Simulation summary

[PBEsol] RuNi6Al [P4/mmm], +1.6% uniaxial strain along [110]: magnetization M = 0.4 Bohr magnetons per atom
[PBEsol] CoFe [Cmmm], +0.75% uniaxial strain along [001]: magnetization M = 2.2 Bohr magnetons per atom [measured: unstrained CoFe (Pm-3m): saturation moment per atom = 2.5 μB (0 K)]
[PBE] AuCrS2 [R-3m]: magnetization M = 0.0 Bohr magnetons per atom
[LAK] CaSrRu2O6 [Fm-3m]: magnetization M = 0.4 Bohr magnetons per atom
[LDA] V2MnCo [P4/mmm]: magnetization M = 0.3 Bohr magnetons per atom
[r2SCAN] Y3VO6 [Cmc21]: magnetization M = 0.2 Bohr magnetons per atom
[PBEsol] HfVSn2S8 [C2/m]: magnetization M = 0.1 Bohr magnetons per atom
[PBE] MnFe2Ni9 [P4/mmm], +1.5% biaxial strain in the (110) plane: magnetization M = 1.2 Bohr magnetons per atom
[PBE] LiScFe2O4 [P4/mmm]: magnetization M = 0.7 Bohr magnetons per atom
[PBEsol] KLaCrO3 [C2], +2.4% biaxial strain in the (001) plane, other dimensions held: magnetization M = 0.0 Bohr magnetons per atom
[TPSS] La2FeAlO6 [P4/mmm], at 3 GPa (remark: doubtful): magnetization M = 0.2 Bohr magnetons per atom
[LDA] NaLiFe2F6 [Amm2], +1% uniaxial strain along [001]: magnetization M = 0.8 Bohr magnetons per atom
[PBE+U] rhombohedral LaNiO3: magnetization M = 0.2 Bohr magnetons per atom
[PBE] Co2Ni2SiGe [Pm]: magnetization M = 0.2 Bohr magnetons per atom
[RPBE] Co3Cu3Sn2 [Amm2]: magnetization M = 0.3 Bohr magnetons per atom
[r2SCAN] Na11Ag3Fe2O9 [P3]: magnetization M = 0.4 Bohr magnetons per atom
[r2SCAN+rVV10] L10 PtFe: magnetization M = 1.8 Bohr magnetons per atom [measured: net moment = 1.7 μB/atom]
[PBE] CoHgPb4 [I422]: magnetization M = 0.2 Bohr magnetons per atom
[HSE06] PbMnSe2 [I41/amd], on the lattice of CaMnSe2: magnetization M = 0.0 Bohr magnetons per atom
[PBE+U] Gd2Ge3N4O3 [P-421m]: magnetization M = 1.2 Bohr magnetons per atom
[PBE] CoRu3Si4 [Pm]: magnetization M = 0.1 Bohr magnetons per atom
[PBE] Mg2Ni4Ag6B [Fd-3m]: magnetization M = 0.0 Bohr magnetons per atom
[PBEsol] La3FeAl2O9 [P4/mmm], -1% biaxial strain in the (110) plane: magnetization M = 0.2 Bohr magnetons per atom
[LDA] Re4Se3Te5 [P3m1]: magnetization M = 0.0 Bohr magnetons per atom
[PBE+U] Li5Fe7O12 [C2]: magnetization M = 0.5 Bohr magnetons per atom
[PBEsol] ilmenite-type SnMnO3: magnetization M = 0.0 Bohr magnetons per atom
[r2SCAN] Fe5Co2 [Fmmm], +2.4% biaxial strain in the (001) plane, other dimensions held: magnetization M = 2.4 Bohr magnetons per atom
[PBE] CoNi2Cu [P2/m], -3.6% biaxial strain in the (010) plane: magnetization M = 0.7 Bohr magnetons per atom
[LDA] Mn2Ni4ZnGe [C2/m], -2.4% uniaxial strain along [001]: magnetization M = 1.0 Bohr magnetons per atom
[rev-vdW-DF2] WVSe3Te [P3m1]: magnetization M = 0.1 Bohr magnetons per atom
[PBE] Cr2OTeBr2 [Pmm2]: magnetization M = 1.1 Bohr magnetons per atom
[r2SCAN] Mn5NiSnGe [Amm2], -0.5% uniaxial strain along [001]: magnetization M = 1.9 Bohr magnetons per atom